alpha-Cl2Zn(110) surface, d_slab = 10.3 Å
functional: HSE06@PBE
ionization potential: 8.82 eV

ordered CdS0.5Se0.5(100) surface (space group Pmn2_1, no. 31), d_slab = 4.2 Å
functional: HSE06@PBE
ionization potential: 6.56 eV

KS2Sb(001) surface (space group C2/c, no. 15), d_slab = 11.9 Å
functional: PBE+D3(BJ)
ionization potential: 4.86 eV

Sb2SeTe2 (space group R3m, no. 160), nanosheet, layer number N = 1
functional: PBE+D3(BJ)
remark: doubtful
ionization potential: 5.40 eV

3R-MoSe2, nanosheet, 4 ML
functional: DFT (PBE)
remark: doubtful
ionization potential: 4.76 eV

BaBiLi(11-20) surface (space group P-6m2, no. 187), d_slab = 12.1 Å
functional: HSE06 hybrid DFT
ionization potential: 3.17 eV

GaAlN2 (space group P3m1), (11-20) surface, 9.4 Å film
functional: rev-vdW-DF2
ionization potential: 6.05 eV

MgO3Si(100) surface (space group C2/m, no. 12), d_slab = 10.3 Å
functional: HSE06@PBE
ionization potential: 7.91 eV

Cd3MgS2Se2(010) surface (space group Cm, no. 8), d_slab = 10.5 Å
functional: PBEsol+D3
ionization potential: 6.01 eV

Sb2SSeTe, neutral Te vacancy (3-fold site) in a sheet, 20-atom cell
functional: revPBE
remark: doubtful
ionization potential: 4.85 eV

2H-CuInO2(11-20) surface, d_slab = 5.0 Å
functional: r²SCAN+rVV10
ionization potential: 4.56 eV

ordered K0.5Na0.5H, (110) slab, roughly 10 Å in thickness, corresponding to a {100} face of the cubic parent
functional: DFT (PBE)
ionization potential: 3.65 eV

BaS2Sn, (010) slab, thickness t ≈ 12 Å
functional: DFT (PBEsol)
ionization potential: 3.76 eV

GaS (space group P-6m2, no. 187), nanosheet, 4 ML
functional: r²SCAN+rVV10
ionization potential: 5.92 eV
expt.: GaS (P63/mmc): ionisation energy 6.5 eV

ordered Sn0.25Si0.75C(11-20) surface (space group P3m1, no. 156), d_slab = 6.4 Å
functional: DFT (PBE)
ionization potential: 5.23 eV

zinc-blende CdTe(110) surface (space group F-43m, no. 216), d_slab = 11.7 Å
functional: DFT (PBE)
ionization potential: 5.28 eV
expt.: ionisation energy 5.78 eV ((110) face, photothreshold)

In2SbBi (space group R3m), (11-20) surface, 4.8 Å film
functional: HSE06 hybrid DFT
ionization potential: 4.94 eV

O2Ti(001) surface (space group Pnma, no. 62), d_slab = 9.0 Å
functional: optB88-vdW
ionization potential: 6.61 eV
expt.: O2Ti (P42/mnm): ionisation energy 7.36 eV (single crystal, (001) face, photoelectron spectroscopy)

zinc-blende SiGe (space group F-43m), (110) surface, 9.9 Å film, hydrogen-capped
functional: r2SCAN meta-GGA
ionization potential: 4.63 eV

Hf3S4Se2 (space group Cm, no. 8), nanosheet, 2 ML
functional: DFT (PBE)
ionization potential: 5.88 eV

In3Ga3Se4Te2, sheet
functional: DFT (PBE)
ionization potential: 5.53 eV

Ge2N2O(010) surface (space group Cmc2_1, no. 36), d_slab = 8.7 Å
functional: PBE0@PBE
ionization potential: 7.83 eV

SSeSn (space group Cm, no. 8), nanosheet, 2 ML
functional: HSE06 hybrid DFT
remark: doubtful
ionization potential: 6.58 eV

AuITe(001) surface (space group P2_1/c, no. 14), d_slab = 14.3 Å
functional: HSE06@PBE
ionization potential: 6.42 eV

Bi2Te3, neutral bismuth-on-tellurium antisite defect (6-fold site) in a sheet, 35-atom supercell
functional: HSE06 hybrid DFT
ionization potential: 5.58 eV

AlBr4Cs(100) surface (space group Pnma, no. 62), d_slab = 12.6 Å
functional: r2SCAN meta-GGA
ionization potential: 7.14 eV

SnS2, neutral Sn vacancy in a sheet, 36-atom cell
functional: DFT (PBEsol)
ionization potential: 6.16 eV

Al2PAs (space group P3m1), (11-20) surface, 9.8 Å film
functional: r2SCAN meta-GGA
ionization potential: 5.85 eV

ordered AlTe0.5Se0.5, neutral selenium-on-tellurium antisite defect in a sheet, 36-atom supercell
functional: DFT (PBEsol)
remark: doubtful
ionization potential: 5.36 eV

BiGeSbTe4 (space group R3m, no. 160), nanosheet, layer number N = 1
functional: rev-vdW-DF2
remark: doubtful
ionization potential: 5.43 eV

Rb2S, (111) slab, ca. 9 Å thick, outermost rubidium exchanged for sodium
functional: PBEsol+SOC
ionization potential: 4.15 eV

ordered MoS1.5Se0.5 (space group P2_1/m, no. 11), nanosheet, 3 ML
functional: HSE06 hybrid DFT
remark: doubtful
ionization potential: 5.44 eV